First-principles data

Q: What does HSE give for Ca4IrO6 (space group R-3c, #167)?
A: The computed bandgap energy is 1.30 eV.

Q: What does HSE give for C6O2F4 (space group P21/c)?
A: The computed bandgap energy is 2.74 eV.

Q: What does HSE give for Zn2SiS4 (space group I-42m, #121)?
A: The computed bandgap energy is 3.99 eV.

Task: estimate the DD-r2SCANH with spin-orbit coupling result for MgZn2S3 (space group Cmc21, #36).
Answer: computed bandgap energy 4.58 eV

Q: What does HSE give for Ho2Sn2O7 (space group Fd-3m) (remark: 4f levels left out)?
A: The computed bandgap energy is 4.52 eV.

Q: What does r²SCAN give for Ca7SnSb2O2 (space group I4mm, #107) (no spin)?
A: The computed bandgap energy is 0.09 eV.

Task: estimate the DD-r2SCANH with spin-orbit coupling result for In8Te12S3 (space group C2/c).
Answer: computed bandgap energy 1.60 eV

Q: What does G0W0 with spin-orbit coupling give for Sr4Zr3O10 (space group Pbca)?
A: The computed bandgap energy is 5.92 eV.

Q: What does DD-r2SCANH with spin-orbit coupling give for Ga2SbP (space group P-4m2, #115)?
A: The computed bandgap energy is 0.66 eV.

Q: What does HSE give for RuAsTe (space group P21/c)?
A: The computed bandgap energy is 1.64 eV.

Q: What does HSE give for RhZr7O16 (space group P1, #1)?
A: The computed bandgap energy is 2.09 eV.

Q: What does HSE give for Dy3CuSnSe7 (space group P63, #173) (remark: 4f levels left out)?
A: The computed bandgap energy is 1.94 eV.

Q: What does HSE give for Ba4Zr3O10 (space group I4/mmm, #139)?
A: The computed bandgap energy is 4.69 eV.

Task: estimate the HSE result for normal spinel magnesium orthostannate.
Answer: computed bandgap energy 3.83 eV

Task: estimate the r2SCANh result for Zn8Ti7OsN16 (space group P1).
Answer: computed bandgap energy 1.49 eV

Q: What does HSEsol give for Pb15MgTe16 (space group Im-3m, #229)?
A: The computed bandgap energy is 1.02 eV.

Task: estimate the HSE result for Cd2SeS (space group P3m1).
Answer: computed bandgap energy 1.72 eV

Q: What does HSE give for Gd3InO6 (space group Ia-3, #206)?
A: The computed bandgap energy is 3.64 eV.

Task: estimate the r2SCANh result for Y17Bi6AlO36 (space group P1).
Answer: computed bandgap energy 3.63 eV

Q: What does r²SCAN give for Hf4NbC4 (space group I4/m)?
A: The computed bandgap energy is 0.00 eV.

Q: What does HSE give for Tl3NbO4 (space group P63, #173)?
A: The computed bandgap energy is 3.60 eV.

Task: estimate the HSE result for AgMg2GaS4 (space group I-42m, #121).
Answer: computed bandgap energy 3.32 eV

Q: What does r²SCAN give for Li2HfTeO6 (space group R3, #146)?
A: The computed bandgap energy is 3.96 eV.
As measured, it has a band gap of 3.98 eV (powder).

Q: What does GW (G0W0 from HSE06) give for Sb4Te3Se3 (space group Cm, #8) (start: HSE06)?
A: The computed bandgap energy is 0.37 eV.
Measurements on Sb2Se1.5Te1.5 (alloy) find an optical gap of 0.09 eV (optical properties).